Computed values

1. HfSe4 [P4/mcc]: optB88-vdW V/N 25.2 Å³ per atom
2. orthorhombic AgAlO2, Ca-on-Ag substitution, substitution level 1/8: hybrid DFT (HSE06) calculated width of the largest electronic gap close to EF 2.226 eV, calculated energy gap between occupied and unoccupied states 0.000 eV; vs experiment: AgAlO2 (Pna21): optical gap 2.95 eV (at an unstated temperature, on a powder)
3. anti-Th3P4-type Yb4As3, neutral As-site vacancy, 28-atom host supercell, As-rich regime: PET-OMat-S (machine-learned potential) energy of formation 3.34 eV
4. tantalum tungsten molybdenum nitride Ta2W2MoN5 [P-6m2]: MS-PBEl (remark: doubtful: the cell's symmetry or starting geometry may have kept it from a lower structure) electronic density of states near the Fermi level (within about 0.4 eV) 0.372 states/eV per atom